monoclinic WZnO4 | PBEsol | V/N: 11 Å^3/atom; vs measured: volume = 11.07 Å³/atom (293 K, diffraction)
FeCuSe2 (No. 111) | optB86b-vdW | local spin moment on Fe: 2.67 μ_B
AgCs2F4 (No. 64) | r2SCAN-L | ΔHf: -2.2 eV/atom
hexagonal LaBr3 | PBE | V/N: 32 Å^3/atom; vs measured: volume = 30.98 Å³/atom (diffraction)
trirutile-type Ta2NiO6 | HSE06 | V/N: 11 Å^3/atom; vs measured: volume = 11.33 Å³/atom (diffraction)
Mg48Si34O147H62 (No. 6) | B3LYP | V/N: 10 Å^3/atom
rock-salt EuSe | BLYP | bulk modulus B: 38 GPa; vs measured: bulk modulus = 52 GPa (high-pressure compression)
Ca4Al6WO16 (I-43m) | RPBE | polycrystalline shear modulus G: 34.8 GPa | polycrystalline Young's modulus E: 90.6 GPa | isotropic Poisson's ratio: 0.303 | elastic stiffness c11: 103 GPa | elastic stiffness c12: 63.5 GPa | elastic stiffness c13: 63.5 GPa
Ga4Pb4GeS12 (No. 114) | r2SCAN0 | computed bandgap energy: 4.1 eV; vs measured: band gap = 2.35 eV (optical spectrum)
BiTlTe2 (No. 166) | r2SCAN+rVV10 | cohesive energy (Ec): 2.82 eV/atom
livingstonite HgSb4S8 | r2SCANh | V/N: 26 Å^3/atom; vs measured: volume = 24.06 Å³/atom (diffraction)
ferroelectric LiNbO3 (R3c) | PBE0 | elastic stiffness c33: 243 GPa | elastic stiffness c44: 56.0 GPa | elastic stiffness c66: 72.8 GPa; vs measured: C33 = 245 GPa (single crystal, constant field), C44 = 60 GPa (single crystal, constant field), C66 = 75 GPa (single crystal)
Be3Mn4Si3O12S (P-43n) | BLYP | polycrystalline shear modulus G: 46.9 GPa | polycrystalline Young's modulus E: 123 GPa | isotropic Poisson's ratio: 0.308 | elastic stiffness c11: 157 GPa | elastic stiffness c12: 81.2 GPa | elastic stiffness c13: 81.2 GPa
TbB4 (P4/mbm) | PBE | ΔHf: -0.6 eV/atom
rhombohedral TiF3 | optB86b-vdW | local spin moment on Ti: 0.72 μ_B
IrSi3 (No. 186) | B3LYP | total magnetic moment per atom: 0.0 μ_B/atom